First-principles data

S2Se4Sn2Zr [No. 156], +1.2% uniaxial strain along [0001]
functional: MACE-MPA-0+D3(BJ) (machine-learned potential)
lowest optical phonon at the zone centre (negative if imaginary): 17.19 cm⁻¹

Mo4AlGeC2 [P-6m2]
functional: DFT-r2SCAN
energy of formation: -0.14 eV per atom

AlB2N3 [No. 186], -1.5% biaxial strain in the (0001) plane
functional: DFT (LDA)
calculated smallest direct gap: 4.896 eV

CdPb4S5 [No. 166]
functional: PET-OMAD-S (machine-learned potential)
shear modulus (Hill average): 23.01 GPa
Young's modulus (Hill average): 60.92 GPa
elastic constant C11: 81.87 GPa
elastic constant C12: 42.51 GPa
elastic constant C13: 47.02 GPa
elastic constant C33: 81.82 GPa

Ir3Rh [No. 123]
functional: DFT-PBEsol
resistivity times mean free path, ρλ (in the basal plane): 3.963 10⁻¹⁶ Ω m²
resistivity times mean free path, ρλ (along c): 4.306 10⁻¹⁶ Ω m²

4H-CSi, at 15 GPa
functional: DFT-PBEsol
remark: without LO-TO splitting
top optical phonon: 966 cm⁻¹
experimental value: CSi (3-layer polytype, F-43m) at ambient pressure: highest zone-centre phonon 795 cm⁻¹ (Raman)

Al2Zr [No. 191], -3% uniaxial strain along [1-100]
functional: SCAN
remark: doubtful
energy relative to the unstrained cell: 10.22 meV/atom

NaBiW2O8 [I-4]
functional: MS-B86bl
volume: 13.9 Å³ per atom

Br6InRh [No. 5]
functional: DFT (LDA)
lowest optical phonon at the zone centre (negative if imaginary): 54.38 cm⁻¹

ClF6Na [No. 148]
functional: vdW-DF3-opt1
energy of formation: -1.32 eV per atom

ordered ZrS1.5Te0.5 [No. 156]
functional: rVV10
energy of formation: -1.47 eV per atom

Rb3Sc3Se5Te [No. 8]
functional: DFT (LDA)
remark: doubtful: it includes the strain energy of another functional's geometry
energy of formation: -1.56 eV per atom

GeTe [No. 36]
functional: rev-vdW-DF2
volume: 30.7 Å³ per atom
experimental value: GeTe (Fm-3m): volume 26.81 Å³/atom (diffraction)

HfIr2Sc [No. 12]
functional: PET-MAD-S 1.6 (machine-learned potential)
volume: 17.1 Å³ per atom

O3SrZr [No. 62]
functional: DFT-PBEsol
calculated band gap: 3.75 eV

Al2As7In5 [No. 160]
functional: DFT-PBEsol
energy of formation: -0.24 eV per atom

O3SZn4 [No. 121]
functional: DFT-PBEsol
volume: 13.3 Å³ per atom

AuSn [No. 187]
functional: N12
density of states within about 0.2 eV of the Fermi level: 0.433 states/eV per atom
mean Fermi velocity: 10.47 10⁵ m/s

Ag3C3N3S2Te [No. 8]
functional: LAK
remark: doubtful: it includes the strain energy of another functional's geometry
energy of formation: 0.16 eV per atom

ordered Ta0.25Nb0.75S2 [No. 12]
functional: GFN1-xTB (tight binding)
density of states within about 0.4 eV of the Fermi level: 0.847 states/eV per atom
shear modulus (Hill average): 44.04 GPa
Young's modulus (Hill average): 111.5 GPa
Poisson's ratio (Hill average): 0.267

ordered Si0.5Ge0.5O2 [No. 1], +0.5% biaxial strain in the (100) plane
functional: HSE06+BSE
binding energy of the lowest direct exciton: 1.192 eV
energy of the lowest bright exciton: 5.391 eV
refractive index at 589 nm with excitons: 1.703

ordered Mg0.5Zn0.5S [No. 156], +3% uniaxial strain along [1-100], other dimensions held
functional: PET-MAD-S 1.6 (machine-learned potential)
energy relative to the unstrained cell: 5.816 meV/atom
uniaxial stress, positive in tension: 2.898 GPa

AsGaInN [No. 156]
functional: DFT-r2SCAN
volume: 19.0 Å³ per atom

Al2B6N5P3 [No. 156]
functional: MS2
remark: doubtful: it includes the strain energy of another functional's geometry
energy of formation: -0.59 eV per atom

Ga2Zr [No. 191], +1.5% shear strain between [0001] and [11-20]
functional: DFT-r2SCAN
mean distance to the nearest neighbour: 2.564 Å
shortest distance from Ga to its first shell of neighbours: 2.361 Å
longest distance from Ga to its first shell of neighbours: 2.362 Å

Al5O3P3 [No. 25]
functional: DFT-HSE06
lowest optical phonon at the zone centre (negative if imaginary): 93.34 cm⁻¹

coesite (O2Si), +0.5% biaxial strain in the (010) plane
functional: DFT-r2SCAN
volume: 11.5 Å³ per atom
experimental value: unstrained O2Si (C2/c): volume 11.39 Å³/atom (diffraction)

HfInMg2 [No. 123]
functional: DFT (LDA)
energy of formation: -0.14 eV per atom

ordered Ga0.75Al0.25P0.25As0.75 [No. 160], at 6 GPa
functional: DFT-r2SCAN
volume: 20.7 Å³ per atom

KAgF2 [R-3m]
functional: HSEsol
calculated smallest direct gap: 5.197 eV

Ag3Sn [No. 194]
functional: r²SCAN+rVV10
density of states within about 0.2 eV of the Fermi level: 0.258 states/eV per atom

ordered In1.25Ga0.25Al0.5O3 [No. 1]
functional: DFT (LDA)
remark: doubtful: it includes the strain energy of another functional's geometry
energy of formation: -2.21 eV per atom